Simulation summary

When monoclinic ordered MnSi0.5Ge0.5 (P21) is calculated with DFT (PBEsol), the N(E) within ~0.2 eV of E_F is 0.684 states/eV per atom, the spin polarization near the Fermi level is -42.50 % and the largest on-site spin moment is 1.081 μ_B.
When F(O) in tetragonal magnesia (I4/mmm) (doped at 1 in 16, biaxially strained by -1.2% in the (001) plane) is calculated with DFT (PBE) (remark: doubtful), the total spin magnetic moment of the cell is 0.338 μ_B and the largest on-site spin moment is 0.006 μ_B.
We ran Stillinger-Weber (force field) on rhombohedral ordered CdTe0.125S0.375Se0.5 (R3m) and found that its K_0 is 55 GPa.
We ran DFT (PBEsol) on an isolated sheet of MnBi2Te4 (manganese bismuth telluride) and found that its a-axis length is 4.251 Å and its vertical height h between the lowest and highest atoms is 10.76 Å.
We ran PET-OMAD-S+D3(BJ) (machine-learned potential) on BiSbSe2Te (R3m) and found that its lowest optical phonon frequency at Γ (imaginary shown as negative) is 53.34 cm^-1.
We ran DFT (PBE) on the (100) surface of HfZrO4 (P21) (10.2 Å film) and found that its ionization potential is 7.24 eV.
We ran DFT (r2SCAN) on tetragonal ordered CuIn0.5Ga0.5Te2 (I-4) and found that its a-axis length is 6.136 Å and its c is 12.25 Å.
We ran DFT (PBEsol) on orthorhombic TiSnSe4 (titanium tin selenide) (Imma) and found that its volume is 24.1 Å^3/atom.
We ran AM05 on MgZn5O6 (P3m1) and found that its calculated E_gap is 1.16 eV.
We ran DFT (PBEsol) on neutral O(i) in cubic ordered Al0.25In0.75N (P-43m) (32-site supercell) and found that its max. displacement of host atoms is 0.764 Å.
We ran DFT (r2SCAN) on Al(Mg) in tetragonal ordered Mg0.5Zn0.5O (P4/mmm) (substitution level 1/8) (remark: doubtful) and found that its substitution energy E_sub is 1.69 eV.
We ran PBE+D3(BJ) on WMoSe4 (Pmmn) and found that its volume is 19.8 Å^3/atom.
When a (001)-oriented germanium-I surface (5.7 Å thick hydrogen-passivated film) is calculated with revPBE+D3(BJ), the EA is 2.97 eV.
When Pb substituting for Al (site 3 of 3) in GaAl3As4 (R3m) (1 in 12) is calculated with AM05 (remark: doubtful: it includes the strain energy of another functional's geometry), the substitution energy E_sub is 1.92 eV.
When Al(Hg) in hexagonal HgZn2S3 (mercury zinc sulfide) (P63mc) (substitution level 1/6) is calculated with PET-OMat-S (machine-learned potential), the substitution energy E_sub is -1.96 eV.
We ran HSE06@PBE on monoclinic ordered Al1.5Ga0.5O3 (Cm) and found that its calculated E_gap is 5.64 eV. Measurements on Al1.5Ga0.5O3 (alloy, R-3c) find a band gap of 7.88 eV (film, XPS energy-loss onset).